Within MACE-MPA-0 (machine-learned potential), hexagonal Na6CS [P-6m2] (remark: without LO-TO splitting) is found to have a highest-frequency Γ mode without LO–TO splitting of 302 cm⁻¹.
MoCSi [I4mm] was studied in PBEsol (remark: without LO-TO splitting), where its highest-frequency Γ mode without LO–TO splitting equals 468 cm⁻¹.
Within PET-OMat-S (machine-learned potential), Ga5AlN6 [Cm] (remark: without LO-TO splitting) is found to have a highest-frequency Γ mode without LO–TO splitting of 704 cm⁻¹.
cubic ordered Ga0.75Al0.25N [P-43m] ((001) in-plane biaxial strain of +1.6%, no out-of-plane cell relaxation) was studied in PET-MAD-S 1.6+D3(BJ) (machine-learned potential) (remark: without LO-TO splitting), where its highest-frequency Γ mode without LO–TO splitting equals 694 cm⁻¹.
tetragonal AgAlCl4 [P-42c] was studied in PET-OMat-S (machine-learned potential) (remark: without LO-TO splitting), where its highest-frequency Γ mode without LO–TO splitting equals 488 cm⁻¹.
Within SevenNet-0 (machine-learned potential), tetragonal NaSnO3 [P4mm] (remark: without LO-TO splitting) is found to have a highest-frequency Γ mode without LO–TO splitting of 593 cm⁻¹.
Within MACE-MPA-0 (machine-learned potential), trigonal Cd2BiNTe6 [P31m] (remark: without LO-TO splitting) is found to have a highest-frequency Γ mode without LO–TO splitting of 469 cm⁻¹.
fluorite-type LuH2 [Fm-3m] (-0.75% biaxial strain parallel to (110)) was studied in PET-OMAD-S (machine-learned potential) (remark: without LO-TO splitting), where its highest-frequency Γ mode without LO–TO splitting equals 1209 cm⁻¹. Experiment gives unstrained LuH2 (Fm-3m) a highest zone-centre phonon of 1200 cm⁻¹ (powder, Raman spectroscopy).
Within PBE+D3(BJ), trigonal HfSSe [P3m1] (+1% biaxial strain parallel to (0001)) (remark: without LO-TO splitting) is found to have a highest-frequency Γ mode without LO–TO splitting of 298 cm⁻¹.
wurtzite BeO [P63mc] (+2.4% biaxial strain parallel to (10-10)) was studied in Tersoff (force field) (remark: without LO-TO splitting), where its highest-frequency Γ mode without LO–TO splitting equals 1163 cm⁻¹. Experimentally, unstrained BeO (bromellite, P63mc) has a highest zone-centre phonon of 1097 cm⁻¹ (Raman).
Within PET-OMAD-S (machine-learned potential), hexagonal HfNb3 [P-6m2] (remark: without LO-TO splitting) is found to have a highest-frequency Γ mode without LO–TO splitting of 216 cm⁻¹.
Within GFN1-xTB (tight binding), WMoS4 [P-6m2] (+1% uniaxial strain along [0001]) (remark: doubtful: it relaxed to a cell whose proportions differ from the given one's by over 8%; without LO-TO splitting) is found to have a highest-frequency Γ mode without LO–TO splitting of 444 cm⁻¹.
monoclinic Na2H2OTe [Pm] was studied in SevenNet-0 (machine-learned potential) (remark: without LO-TO splitting), where its highest-frequency Γ mode without LO–TO splitting equals 3745 cm⁻¹.
hexagonal ordered Ge0.75Si0.25 [P63mc] (under +4.5% shear between [0001] and [1-100]) was studied in PET-MAD-S 1.6 (machine-learned potential) (remark: without LO-TO splitting), where its highest-frequency Γ mode without LO–TO splitting equals 395 cm⁻¹.
Within PBEsol, cubic ScPtSb [F-43m] (constrained to the YPtSb lattice) (remark: without LO-TO splitting) is found to have a highest-frequency Γ mode without LO–TO splitting of 183 cm⁻¹.
wurtzite GaN [P63mc] (-2% biaxial strain parallel to (0001)) was studied in GFN1-xTB (tight binding) (remark: without LO-TO splitting), where its highest-frequency Γ mode without LO–TO splitting equals 469 cm⁻¹. As measured, unstrained GaN (P63mc) has a highest zone-centre phonon of 692 cm⁻¹ (300 K, inelastic x-ray scattering).
Ba2SrZr3O9 [Cmmm] was studied in PBE (remark: without LO-TO splitting), where its highest-frequency Γ mode without LO–TO splitting equals 750 cm⁻¹.
Within PBE, 4H-ZnS (+3.6% biaxial strain parallel to (0001)) (remark: without LO-TO splitting) is found to have a highest-frequency Γ mode without LO–TO splitting of 315 cm⁻¹. In the lab, unstrained ZnS (F-43m) shows a highest zone-centre phonon of 277 cm⁻¹ (Raman scattering at room temperature).
trigonal MgMnO2 [P3m1] was studied in rigid-ion Morse (force field) (remark: not the ground state; without LO-TO splitting), where its highest-frequency Γ mode without LO–TO splitting equals 573 cm⁻¹.
Within AM05, trigonal CuAlTe2 [P3m1] (-1% biaxial strain parallel to (0001)) (remark: without LO-TO splitting) is found to have a highest-frequency Γ mode without LO–TO splitting of 355 cm⁻¹.
tetragonal NaAlSi [P4/nmm] was studied in PBEsol (remark: without LO-TO splitting), where its highest-frequency Γ mode without LO–TO splitting equals 400 cm⁻¹.
hexagonal ordered In0.25Al0.75 [P-6m2] was studied in WC (remark: without LO-TO splitting), where its highest-frequency Γ mode without LO–TO splitting equals 298 cm⁻¹.
Within PET-OMAD-S (machine-learned potential), B3N2P [Imm2] (remark: without LO-TO splitting) is found to have a highest-frequency Γ mode without LO–TO splitting of 1009 cm⁻¹.
Within PET-MAD-S 1.6+D3(BJ) (machine-learned potential), hexagonal MgZnPF [P-6m2] (remark: without LO-TO splitting) is found to have a highest-frequency Γ mode without LO–TO splitting of 404 cm⁻¹.